Compound & Symmetry & System & lab value & Method & Theoretical minimum direct band gap [eV] \\
\hline
RbSn2P3O12 & R-3 & - & - & HSE06@PBE & 5.714 \\
Hf3GeO8 & Cmmm & - & - & LAK & 3.274 \\
3R-WSe$_2$ & - & - & WSe2 (P63/mmc): smallest direct gap 1.62 eV (300 K, piezoreflectance) & HSE06@PBE & 2.110 \\
Li2TaNbO6 & R-3 & - & - & PBEsol & 2.972 \\
titanium oxide (TiO$_2$) & Fm$\bar{3}$m & on the lattice of ZrO2 & unstrained TiO2 (anatase, I41/amd): smallest direct gap 3.5 eV & PBE & 1.454 \\
1T-TiS$_2$ & - & +2% biaxial strain in the (0001) plane, other dimensions held & - & HSE06 & 1.088 \\
GeSi$_2$N$_4$ & Pm & -2.25% biaxial strain in the (010) plane, other dimensions held & - & HSE06@PBE & 5.471 \\
zirconium titanium oxide (ZrTiO$_4$) & I$\bar{4}$m2 & -3% uniaxial strain along [001] & unstrained ZrTiO4 (alloy, Pbcn): band gap 3.65 eV (diffuse reflectance at room temperature) & HSEsol & 3.841 \\
H$_2$O & I4$_1$/amd & - & H2O (ice, P63/mmc): optical gap 7.4 eV (ultraviolet absorption edge) & HSE06@PBE & 7.812 \\
MgZnSi2N4 & Pc & +1.8% shear strain between [010] and [001] & - & PW91 & 3.873 \\
BiSbSeTe$_2$ & - & 2D sheet, +4.5% uniaxial strain in its plane, at right angles to a shortest lattice vector & - & PBE0@PBE & 1.666 \\
lanthanum scandium oxide (LaScO$_3$) & P3m1 & - & LaScO3 (Pnma): band gap 6.0 eV (onset of optical conductivity) & HSEsol & 5.344 \\